First-principles data

| compound | symmetry | system | theory | remark | result | expt. |
|---|---|---|---|---|---|---|
| RbGaCr2O8 | C2/m, No. 12 | - | DFT-r2SCAN | - | calculated widest gap near the Fermi level 2.666 eV; calculated gap between filled and empty levels 2.666 eV | - |
| ordered Li2S0.5Se0.5 | P4/mmm, No. 123 | N-for-S substitution, 1 in 4 | RS-DDH | doubtful | calculated widest gap near the Fermi level 2.186 eV | - |
| Na2SO3 | P-3, No. 147 | neutral S vacancy, 36-atom cell | DFT-HSE06 | - | calculated widest gap near the Fermi level 2.946 eV; calculated gap between filled and empty levels 0.000 eV; net spin moment of the cell 4 μB; largest spin moment on one atom 1.247 μB | - |
| HPN2 | P212121, No. 19 | - | BLYP | - | calculated widest gap near the Fermi level 5.069 eV; calculated gap between filled and empty levels 5.069 eV | - |
| Sr3GeO5 | P-43m, No. 215 | neutral O self-interstitial, 36-atom cell | r²SCAN+D3(BJ)-ATM | - | calculated widest gap near the Fermi level 3.057 eV; calculated gap between filled and empty levels 3.057 eV | - |
| ScGa3Al3N7 | Cm, No. 8 | Cd-for-Al substitution (site 2 of 3), 1 in 9 | PBEsol0 | - | calculated widest gap near the Fermi level 2.630 eV; calculated gap between filled and empty levels 1.695 eV; net spin moment of the cell 1 μB; largest spin moment on one atom 0.552 μB | - |
| zinc-blende LiBr | - | Se-for-Br substitution, 1 in 27 | DFT-PBEsol | - | calculated widest gap near the Fermi level 3.877 eV; calculated gap between filled and empty levels 0.000 eV | undoped LiBr (rock salt, Fm-3m): band gap = 7.6 eV (mostly low-temperature values) |
| monoclinic double perovskite Sr2CaMoO6 | - | Ta-for-Mo substitution, 1 in 4 | r²SCAN0 | - | calculated widest gap near the Fermi level 3.161 eV; calculated gap between filled and empty levels 1.604 eV; net spin moment of the cell 1 μB; largest spin moment on one atom 0.273 μB | undoped Sr2CaMoO6 (P21/c): optical gap = 2.7 eV (at room temperature, from the onset of optical absorption) |
| ordered ZnS0.5Se0.25Te0.25 | P-4m2, No. 115 | - | DFT-HSE06 | - | calculated widest gap near the Fermi level 1.992 eV; calculated gap between filled and empty levels 1.992 eV | - |
| ordered Mg0.5Zn0.5Se0.25Te0.75 | Pm, No. 6 | Bi-for-Se substitution, 1 in 4 | DFT-HSE06 | - | calculated widest gap near the Fermi level 1.100 eV; calculated gap between filled and empty levels 0.000 eV | - |
| ordered Mg0.375Cd0.375Zn0.25Se | P-4, No. 81 | neutral Se vacancy (next to 2 Cd, 1 Mg and 1 Zn), 32-atom cell | DFT-HSE06 | - | calculated widest gap near the Fermi level 2.267 eV; calculated gap between filled and empty levels 2.267 eV | - |
| SrTcO3 | C2/m, No. 12 | In-for-Tc substitution, 1 in 6 | DFT-HSE06 | - | calculated widest gap near the Fermi level 1.449 eV; calculated gap between filled and empty levels 1.449 eV | - |
| PtSi3P2 | P1 | B substituting for Si (site 1 of 6), 8.33% B | EV93 | - | calculated widest gap near the Fermi level 0.537 eV; calculated gap between filled and empty levels 0.000 eV | - |
| Ba3NiO4 | R-3c, No. 167 | Re-for-Ni substitution, 1 in 4 | DFT-r2SCAN | doubtful: the run may have ended in a false, metastable or unconverged electronic or spin state | calculated widest gap near the Fermi level 1.077 eV; calculated gap between filled and empty levels 0.000 eV | - |
| ordered Ga0.375Al0.625P0.125As0.875 | Pm, No. 6 | - | DFT-HSE06 | - | calculated widest gap near the Fermi level 1.987 eV; calculated gap between filled and empty levels 1.987 eV | - |
| SbSe2 | C2/m, No. 12 | Pb-for-Sb substitution, 1 in 12 | HSE06+D3(BJ) | - | calculated widest gap near the Fermi level 1.159 eV; calculated gap between filled and empty levels 0.000 eV | - |